Computed values

With LDA, we obtain for an ultrathin sheet of ordered In0.5Ga0.5Se (space group R3m) (2-layer stack) a computed min. direct gap of 0.952 eV.
With revPBE+D3(BJ), we obtain for a neutral arsenic vacancy defect in K2GeAs2 (space group Ibam) (30-atom host supercell, chemical potentials taken from the elemental phases) (remark: doubtful: it includes the strain energy of another functional's geometry) an E_f of 1.50 eV.
With WC, we obtain for the (001) ZrNi4As2 surface (space group P4_2/mnm) (film 9.3 angstroms in thickness) a WF of 4.38 eV.
With PBEsol+D3, we obtain for Hg substituting for In in a sheet of InGa3Se4 (1 in 4) (remark: doubtful: a missing or small moment may come from starting with too little spin, or none) a total magnetic moment per cell of 0.000 μB and a max. atomic spin moment m_s of 0.000 μB.
With PBE, we obtain for the (110) CsCl-type RbBr surface (film 14.4 angstroms in thickness) an ionisation energy of 4.98 eV.
Calculations on an ultrathin sheet of AgF2 (space group P2_1/c) (2-layer stack) with PBE+D3(BJ) yield a WF of 7.15 eV.
In experiments on NbC (Fm-3m), the volume is 11.16 Å³/atom (diffraction). With r2SCAN, we obtain for rock-salt NbC (space group Fm-3m) a cell volume per atom of 11.3 Å3/atom.
Calculations on ordered Hf0.5Zr0.5N (space group P-6m2) with PBEsol yield a frequency of the lowest Γ-point optical mode (negative values denote imaginary frequencies) of 158.5 cm⁻¹.
With PBE+D3, we obtain for AlB2N2P (space group Imm2) a DOS within ~0.2 eV of E_F of 0.092 states/eV per atom.
Calculations on the (100) MgGeO3 surface (space group C2/m) (film 6.2 angstroms in thickness) with PBEsol yield a ⟨d_NN⟩ of 1.819 Å, a film thickness t from the outermost nuclear positions of 6.046 Å and a minimum nearest-neighbour distance of 1.752 Å.
In experiments on GaSe (P63/mmc), the band gap is 3.5 eV (film, doped, 1 layer, 77 K, scanning tunnelling spectroscopy). With PBE+D3(BJ), we obtain for an ultrathin sheet of 2H β-GaSe (3-layer stack) a computed band gap of 1.28 eV.
Calculations on Sn5SiGe6 (space group P31m) with GFN1-xTB (tight binding) yield a Hill shear modulus of 24.22 GPa, an isotropic Young's modulus in the Voigt–Reuss–Hill (VRH) scheme of 64.91 GPa, a maximum phonon frequency at Γ (simulation cell) of 343.0 cm⁻¹ and a ΔE_mix vs. P63mc SiGe and P63mc SnGe of -24.21 meV atom⁻¹.